C12H10Cl2HgN2O4 (space group P-1, No. 2), -3% biaxial strain in the (001) plane by HSE06+D3 → computed bandgap energy 3.70 eV
TlSrB2O6 (space group R-3, No. 148) by PBEsol → computed bandgap energy 0.00 eV
YNbO4 (yttrium niobate) (space group P-4m2, No. 115) by rev-vdW-DF2 → computed bandgap energy 1.64 eV; vs experimental value: YNbO4 (monoclinic fergusonite, C2/c): band gap 4.55 eV (powder, UV-vis diffuse reflectance)
ZrSPo (space group Pnma), +3% uniaxial strain along [100] by HSE06+D3(BJ) → computed bandgap energy 0.00 eV
ZnAu5Ag4 (space group P2/m, No. 10) by HSE03+SOC → computed bandgap energy 0.00 eV
W3HfN2 (space group P4mm, No. 99) by HSE06 → computed bandgap energy 0.00 eV
AuCuY2Mg3 (space group C2, No. 5), C2 order by PBEsol → computed bandgap energy 0.00 eV
BaCoC2O6 (space group R-3m), no spin by HSE06 (remark: doubtful: the cells may be in different spin or electronic states, so their differences needn't come from the stated change) → computed bandgap energy 0.00 eV
Ge2PbCl7F (space group Cm) by HSE06 → computed bandgap energy 3.20 eV
SnCs2F2Br2Cl2 (space group Fmmm, No. 69), on the lattice of Cs2GeF2Br2Cl2 by TM → computed bandgap energy 3.10 eV
Hg5BeTe6 (space group P3m1, No. 156) by PBEsol → computed bandgap energy 0.00 eV
LaSr5N4 (space group C2/m, No. 12), -0.5% biaxial strain in the (100) plane by OFR2 → computed bandgap energy 0.00 eV
Lu2InSi2 (space group Immm), on the lattice of Lu2AlSi2 by r2SCAN → computed bandgap energy 0.00 eV
ZnNaAgSiTe4 (space group I-4, No. 82) by HSE06 → computed bandgap energy 1.19 eV
C22H17N (space group C2), at 2 GPa by HSE06+D3 → computed bandgap energy 3.61 eV
SbAlO3 (space group R3m) by HSE06 → computed bandgap energy 4.29 eV
C7H10O5 (space group P2_1, No. 4), at 1 GPa by HSE06+D3(BJ) → computed bandgap energy 6.22 eV
Zn5MgSe2Te4 (space group P3m1, No. 156), +2.25% uniaxial strain along [1-100], other dimensions held by M06-SX → computed bandgap energy 1.67 eV
cubic titanium dioxide (space group Fm-3m, No. 225) by PBEsol → computed bandgap energy 1.07 eV; vs experimental value: TiO2 (phase not stated): band gap 3.2 eV
In5Zr4Zn (space group P4/mmm, No. 123), on the lattice of MgZr4In5 by HSEsol → computed bandgap energy 0.00 eV
Ca3As2 (calcium arsenide) (space group P6_3/mmc, No. 194) by GW (G0W0@r²SCAN) → computed bandgap energy 2.38 eV
SnZn2Pt3 (space group P-3m1, No. 164) by AM05 → computed bandgap energy 0.00 eV
ScKSSe (space group R3m, No. 160) by TASK → computed bandgap energy 2.41 eV
VReSe3Te (space group Pm), -3% biaxial strain in the (001) plane, other dimensions held by mTASK → computed bandgap energy 0.00 eV
TiCaP2O8 (space group C2/m, No. 12) by HSE06 → computed bandgap energy 4.08 eV
ZnBa3O4 (space group R-3c, No. 167) by PBEsol → computed bandgap energy 2.03 eV
BiInKH (space group P3m1, No. 156) by HSE06 → computed bandgap energy 0.49 eV
Mg2SnSe4 (space group I-42m) by r2SCAN → computed bandgap energy 2.20 eV
hexagonal lanthana, +5.4% shear strain between [11-20] and [1-100] by HSE06 → computed bandgap energy 5.23 eV; vs experimental value: unstrained La2O3 (hexagonal, P-3m1): band gap 5.8 eV
AgCaAs (space group P-62m, No. 189) by SCAN → computed bandgap energy 0.00 eV
TaBaNO2 (space group P4/mmm, No. 123) by HSE06@PBE → computed bandgap energy 1.67 eV; vs experimental value: TaBaNO2 (perovskite, Pm-3m): optical gap 1.9 eV (powder, from absorption onset wavelength, diffuse reflectance)
Sn3TaSSe7 (space group P3m1, No. 156), +1% biaxial strain in the (0001) plane, other dimensions held by HSE06+D3(BJ) → computed bandgap energy 0.00 eV